Calculated properties

When tetragonal lead(II) oxide (No. 129) is calculated with r²SCAN+U, the cell volume per atom is 21.2 Å^3/atom. In the lab, PbO (P4/nmm) shows a volume of 19.88 Å³/atom (300 K, diffraction).
We ran r²SCAN on MgMoN2 (P63/mmc) and found that its crystallographic density D_x is 6.38 g/cc and its atomization energy per atom is 5.30 eV/atom.
When cubic iron monoaluminide (No. 221) is calculated with PBE, the site magnetic moment (max.) is 0.73 μB, the saturation magnetisation μ_0M_s is 0.34 T, the absolute spin polarisation at the Fermi level is 76 % and the energy gain of the FM state over the most stable alternative spin configuration is 2 meV per magnetic atom. Experimentally, it has an ordered moment of 0 μB (for Fe).
When tetragonal MnCoGa₂ (No. 136) is calculated with r²SCAN, the crystallographic density D_x is 6.98 g/cc, the atomization energy per atom is 3.57 eV/atom and the electronic DOS g(E_F) is 0.34 per eV per atom.
We ran G0W0 with the Bethe-Salpeter equation (from r²SCAN) on rhombohedral Na₃Mg₂PBr₄ (No. 166) and found that its lowest direct exciton energy (G0W0+BSE) is 3.87 eV and its calculated E_b of the optical-gap exciton is 0.41 eV.
We ran r²SCAN+rVV10 on TlBeF3 (Pnma) and found that its net magnetic moment μ is 0.00 μB per atom.
We ran r²SCAN on hexagonal Cs₂CaLuI₆ (No. 187) and found that its calculated energy band gap is 0.61 eV.
We ran r²SCAN on rhombohedral SrCu₄As₂ (No. 166) and found that its cell volume per atom is 16.8 Å^3/atom. Experimentally, SrCu4As2 (R-3m) has a volume of 17.08 Å³/atom (diffraction).